{"compound": "B2 CoAl", "space_group": "Pm-3m", "method": "r2SCAN meta-GGA", "unit-cell parameter a [angstrom]": 2.823, "observed": "a = 2.86 Å"}
{"compound": "Ti2TaNbC4", "space_group": "P4mm", "system": "(110) surface, 4.4 Å film", "method": "HSE06 hybrid DFT", "theoretical energy band gap [eV]": 0.00}
{"compound": "ordered GaP0.8Sb0.2", "space_group": "Cm", "system": "substitutional Cd impurity at the Ga site (site 3 of 5), 1-in-15 replacement", "method": "r2SCAN meta-GGA", "substitutional energy [eV]": 0.98}
{"compound": "Cr2AlC", "space_group": "R3m", "method": "DFT (PBEsol)", "DOS within ~0.2 eV of EF [states/eV per atom]": 0.844, "average vF [10⁵ m/s]": 2.520}
{"compound": "Ba3Sn2O7", "space_group": "I4/mmm", "system": "Nb substituting for Sn, 1 in 4", "method": "r2SCAN meta-GGA", "remark": "doubtful: the moment doesn't fit the electron count, so bands are partly filled on this k-mesh", "net magnetic moment of the simulation cell (spin only) [μB]": 0.875, "maximum spin magnetic moment on a single atom [μB]": 0.463}
{"compound": "Ba2YOsO6", "space_group": "Fm-3m", "system": "(110) surface, 11.8 Å film", "method": "DFT (PBEsol)", "remark": "not the ground state", "net magnetic moment μ [μB per atom]": 0.20}
{"compound": "BaPd6Sb4", "space_group": "P-6m2", "system": "neutral Sb antisite on the Pd site (6-fold site), calculated in a cell of 33 atoms", "method": "DFT (PBEsol)", "DOS within ~0.4 eV of EF [states/eV per atom]": 0.411}
{"compound": "SrPdZnGe2 (100) surface", "space_group": "I-4m2", "system": "8.5 Å thick layer", "method": "r2SCAN meta-GGA", "remark": "doubtful", "DOS within ~0.2 eV of EF [states/eV per atom]": 0.390}
{"compound": "SrCuBiS3", "space_group": "Cmcm", "system": "neutral S vacancy (6-fold site), 36-atom cell", "method": "DFT (PBEsol)", "theoretical largest gap near EF [eV]": 0.760, "theoretical energy of the lowest unoccupied state relative to the highest occupied state [eV]": 0.760}
{"compound": "TiS", "space_group": "P63/mmc", "system": "substitutional P impurity at the S site, 1-in-18 replacement", "method": "SCAN+rVV10", "DOS within ~0.4 eV of EF [states/eV per atom]": 0.608}
{"compound": "InVO4-V", "system": "substitutional Ga impurity at the vanadium site, 1-in-4 replacement", "method": "GW (G₀W₀@r2SCAN)", "remark": "doubtful", "theoretical largest gap near EF [eV]": 2.159}
{"compound": "SnGeSeTe", "space_group": "Pm", "system": "sheet, 1-layer", "method": "rSCAN", "remark": "doubtful", "EA [eV]": 3.39}
{"compound": "La6Ga2BC", "space_group": "Cm", "method": "r2SCAN meta-GGA", "mean atomic volume [Å³ per atom]": 27.4}
{"compound": "LuHCl", "system": "substitutional C impurity at the H site in a sheet, 1-in-8 replacement", "method": "HSE06 hybrid DFT", "theoretical largest gap near EF [eV]": 1.196, "net magnetic moment of the simulation cell (spin only) [μB]": 1, "maximum spin magnetic moment on a single atom [μB]": 0.142}
{"compound": "HfTiAsP", "space_group": "P-3m1", "method": "r2SCAN meta-GGA", "DOS within ~0.2 eV of EF [states/eV per atom]": 0.299, "G_Hill [GPa]": 86.94, "VRH Young's modulus [GPa]": 215.7, "elastic tensor component C11 [GPa]": 218.5, "elastic tensor component C12 [GPa]": 87.93, "elastic tensor component C13 [GPa]": 96.99}
{"compound": "CsMgBi (100) surface", "space_group": "P4/nmm", "system": "7.5 Å thick layer", "method": "HSE06 hybrid DFT", "theoretical minimum vertical band gap [eV]": 0.989}
{"compound": "Zr4N3 (100) surface", "space_group": "I4/mmm", "system": "4.5 Å thick layer", "method": "HSE06 hybrid DFT", "DOS within ~0.2 eV of EF [states/eV per atom]": 0.300}
{"compound": "In3Ga2AlP6", "space_group": "Pm", "system": "neutral In vacancy defect (site 3 of 3), calculated in a cell of 24 atoms", "method": "DFT-LDA", "remark": "doubtful: the moment doesn't fit the electron count, so bands are partly filled on this k-mesh", "theoretical largest gap near EF [eV]": 0.670, "theoretical energy of the lowest unoccupied state relative to the highest occupied state [eV]": 0.000}
{"compound": "BaGa3Al (100) surface", "space_group": "I4mm", "system": "13.6 Å thick layer", "method": "DFT (PBEsol)", "surface energy γ [J/m^2]": 0.82}
{"compound": "AuAsTe", "space_group": "C2/m", "method": "PET-OMAD-S (machine-learned potential)", "remark": "without LO-TO splitting", "top zone-centre optical mode [cm⁻¹]": 204}
{"compound": "ZrMnRh2", "space_group": "P4/mmm", "method": "PBEsol+DMFT", "remark": "not the ground state", "maximum PM-phase persistent d-shell moment [μB]": 3.858, "max. d-shell μ_inst [μB]": 3.971}
{"compound": "Li3NbO4 (100) surface", "space_group": "I4/mmm", "system": "8.2 Å thick layer", "method": "r2SCAN+D3(BJ)", "surface energy γ [J/m^2]": 0.76}
{"compound": "ordered MoSe1.5Te0.5", "space_group": "P-6m2", "system": "substitutional Br impurity at the Te site, 1-in-6 replacement", "method": "rev-vdW-DF2", "substitutional energy [eV]": 0.01}
{"compound": "AuCu2Zn (100) surface", "space_group": "I-4m2", "system": "9.4 Å thick layer", "method": "HSEsol", "remark": "doubtful", "DOS within ~0.2 eV of EF [states/eV per atom]": 0.203}
{"compound": "Cs2SnBr2Cl4", "space_group": "I4/mmm", "system": "substitutional Se impurity at the Br site, 1-in-8 replacement", "method": "DD-r2SCANH", "remark": "doubtful", "theoretical largest gap near EF [eV]": 3.487}
{"compound": "SrTa2O6", "space_group": "C2/m", "method": "revM11", "theoretical energy band gap [eV]": 11.52, "observed": "SrTa2O6 (Pnma): band gap = 4.4 eV (powder, diffuse-reflection absorption spectroscopy)"}
{"compound": "TiMoAlN", "space_group": "P63mc", "system": "substitutional W impurity at the Mo site, 1-in-8 replacement", "method": "DFT (PBEsol)", "substitutional energy [eV]": 0.38}
{"compound": "PdNb2Te6", "space_group": "C2/m", "system": "sheet, 1-layer", "method": "r2SCAN+D3(BJ)", "cleaving energy [J/m^2]": 0.44}
{"compound": "In4HgTe3", "space_group": "P2/c", "system": "substitutional Bi impurity at the Te site (site 2 of 3), 1-in-12 replacement", "method": "MS-PBEl", "DOS within ~0.4 eV of EF [states/eV per atom]": 0.376}
{"compound": "TiRu6Al5 (010) surface", "space_group": "Cmmm", "system": "19.0 Å thick layer", "method": "HISS", "remark": "doubtful: it includes the strain energy of another functional's geometry", "surface energy γ [J/m^2]": 2.51}
{"compound": "Cs2MgFeH6", "space_group": "P-3m1", "method": "r2SCAN meta-GGA", "conduction-band effective mass [m₀]": 1.02}
{"compound": "LaZnGa3", "space_group": "I-4m2", "method": "r2SCAN meta-GGA", "unit-cell parameter a [angstrom]": 4.347, "c [angstrom]": 10.46, "ρ_calc [g cm⁻³]": 6.948, "average nearest-neighbor distance [angstrom]": 2.681, "average bond length from Zn to its 4 closest atoms [angstrom]": 2.574}